First-principles data

crystal & space group & case & functional & remark & result & measured \\
\hline
PtTe2 & P-3m1 & - & DFT-PBEsol & - & lattice constant a 4.045 Å; lattice constant c 5.122 Å & a = 4.02 Å (CdI2 type) \\
Bi$_{2}$FeAlO$_{6}$ & R3, no. 146 & - & DFT (r2SCAN) & not the ground state & lattice constant a 5.483 Å; lattice constant c 13.63 Å & - \\
Cd3SSeTe & Imm2 & - & DFT-PBE & - & lattice constant a 4.435 Å; lattice constant b 4.437 Å; lattice constant c 18.66 Å; density 5.207 g/cm³; mean distance to the nearest neighbour 2.675 Å; shortest distance between two atoms 2.608 Å & - \\
TaWSi$_{4}$ & Cmmm, no. 65 & - & DFT-PBEsol & - & lattice constant a 4.574 Å; lattice constant b 7.978 Å; lattice constant c 4.575 Å & - \\
gallium selenide & - & free-standing 2D crystal, biaxially strained in-plane by -1% & DFT-PBEsol & - & lattice constant a 3.702 Å; height between the outermost atoms 4.857 Å & - \\
MgZnO2 & R-3m & Ag substituting for Zn, 1 in 7 & DFT (LDA) & - & lattice constant a 2.995 Å; lattice constant c 14.55 Å; mean distance from the doped site to its 6 nearest neighbours 2.232 Å; change in volume per atom 2.199 % & - \\
Pb2SSe & P4/nmm & P substituting for S, 25% P & DFT (r2SCAN) & - & lattice constant a 4.274 Å; lattice constant c 12.17 Å; mean distance from the doped site to its 6 nearest neighbours 2.993 Å; change in volume per atom -1.146 % & - \\
Sb2S3 & C2/m & Ge substituting for Sb (3-fold site), 1 in 12 & r2SCAN+D3(BJ) & - & lattice constant a 14.65 Å; lattice constant b 3.772 Å; lattice constant c 8.960 Å; mean distance from the doped site to its 3 nearest neighbours 2.371 Å; change in volume per atom -2.651 % & - \\
titanium nitride & P$\bar{6}$m2, no. 187 & - & DFT-PBEsol & - & lattice constant a 2.871 Å; lattice constant c 2.675 Å; density 5.382 g/cm³; mean distance to the nearest neighbour 2.130 Å; shortest distance between two atoms 2.130 Å & TiN (face-centred cubic, Fm-3m): density 5.4 g/cm³ (298 K) \\
GeSi$_{2}$N$_{4}$ & Imma, no. 74 & In at the Ge position (In$_{\mathrm{Ge}}$), site fraction 1/4 & DFT-PBE & - & lattice constant a 5.694 Å; lattice constant b 5.691 Å; lattice constant c 8.049 Å; mean distance from the doped site to its 6 nearest neighbours 2.136 Å; change in volume per atom 3.217 % & - \\
Ga5P2As3 & I-4m2 & Si substituting for Ga (site 3 of 3), 1 in 15 & DFT (LDA) & - & lattice constant a 3.904 Å; lattice constant c 27.61 Å; mean distance from the doped site to its 4 nearest neighbours 2.371 Å; change in volume per atom -0.128 % & - \\
zinc blende aluminum phosphide & - & - & DFT-PBEsol & - & lattice constant a 5.469 Å & a = 5.464 Å (zincblende) \\
hexagonal WC & P-6m2 & O substituting for C, 1 in 18 & DFT (r2SCAN) & - & lattice constant a 2.912 Å; lattice constant c 2.836 Å; mean distance from the doped site to its 6 nearest neighbours 2.231 Å; change in volume per atom -0.017 % & - \\
manganese chromite & I4$_{1}$md, no. 109 & - & DFT-PBEsol & - & lattice constant a 5.944 Å; lattice constant c 8.189 Å & - \\
trigonal lithium niobate & - & Ti at the Nb position (Ti$_{\mathrm{Nb}}$), site fraction 1/8 & DFT-PBEsol & - & lattice constant a 5.125 Å; lattice constant c 13.80 Å; mean distance from the doped site to its 6 nearest neighbours 1.974 Å; change in volume per atom -0.519 % & - \\
W$_{2}$MoSi$_{6}$ & C2/m, no. 12 & - & DFT-PBE & - & lattice constant a 12.06 Å; lattice constant b 4.565 Å; lattice constant c 4.552 Å; density 8.526 g/cm³; mean distance to the nearest neighbour 2.610 Å; β of the conventional cell 100.7 ° & - \\
Fe2As & P4/nmm & Ni substituting for Fe (12-fold site), 1 in 16 & DFT-PBEsol & - & lattice constant a 3.548 Å; lattice constant c 5.812 Å; mean distance from the doped site to its 12 nearest neighbours 2.502 Å; change in volume per atom -0.724 % & - \\
TaNb$_{3}$Se$_{8}$ & P2/m, no. 10 & - & DFT-PBEsol & - & lattice constant a 5.754 Å; lattice constant b 3.403 Å; lattice constant c 13.05 Å & - \\
WGeSi & I4mm, no. 107 & - & DFT-PBEsol & - & lattice constant a 3.252 Å; lattice constant c 8.003 Å; density 11.16 g/cm³; mean distance to the nearest neighbour 2.627 Å; shortest distance between two atoms 2.626 Å & - \\
La2ScAlO6 & R-3 & Cd substituting for Sc, 1 in 4 & DFT-PBEsol & - & lattice constant a 5.591 Å; lattice constant c 13.38 Å; mean distance from the doped site to its 6 nearest neighbours 2.191 Å; change in volume per atom 1.416 % & - \\
ZnHgSTe & P3m1, no. 156 & - & DFT-PBE & - & lattice constant a 4.308 Å; lattice constant c 7.016 Å; density 6.267 g/cm³; mean distance to the nearest neighbour 2.498 Å; mean distance from Te to its 4 nearest neighbours 2.705 Å & - \\
löllingite-type ruthenium diarsenide & - & - & DFT-PBEsol & - & lattice constant a 5.433 Å; lattice constant b 6.171 Å; lattice constant c 2.966 Å & a = 5.41, b = 6.17 Å (on the paper's own axes) \\
ScInAlN3 & P3m1 & O substituting for N (next to 3 Al and 3 Sc), 1 in 12 & DFT (LDA) & - & lattice constant a 3.083 Å; lattice constant c 7.589 Å; mean distance from the doped site to its 6 nearest neighbours 2.200 Å; change in volume per atom -0.018 % & - \\
MoH & P4$_{2}$/mmc, no. 131 & F at the H position (F$_{\mathrm{H}}$), doped with 6.25% fluorine & DFT-PBEsol & - & lattice constant a 2.959 Å; lattice constant c 4.345 Å; mean distance from the doped site to its 4 nearest neighbours 2.145 Å; change in volume per atom 2.899 % & - \\